[GFN1-xTB (tight binding)] VW3S4Se4 [Imm2]: volume = 17 Å³ per atom
[GGA-PBEsol] AlMn4W [F-43m]: energy of formation = -0.1 eV per atom
[GGA-PBEsol] Co2Ni2SnU [Imm2], ε_biax = +3.6% in the (100) plane (remark: doubtful: the average over energy may be far from the value at the Fermi level itself, and can even change the other way): density of states within about 0.2 eV of the Fermi level = 1.240 states/eV per atom
[r²SCAN] AlCuMg2Te4 [I-42m]: volume = 30 Å³ per atom
[r²SCAN] N4RuTi2Zr [P-6m2], under an applied pressure of 6 GPa: lattice constant a = 2.957 Å, lattice constant c = 10.83 Å, density = 6.966 g/cm³, mean distance to the nearest neighbour = 2.129 Å, shortest distance from Ru to its first shell of neighbours = 2.263 Å, longest distance from Ru to its first shell of neighbours = 2.263 Å
[GGA-PBEsol] AsO6SbSr [P312]: bulk modulus = 108 GPa
[HSE] O6RuSrTe [P312], ε_biax = -1.5% in the (0001) plane: volume = 14 Å³ per atom
[r²SCAN] HfPtSi [P-62m]: volume = 16 Å³ per atom [measured: HfPtSi (Pnma): volume 15.91 Å³/atom (diffraction)]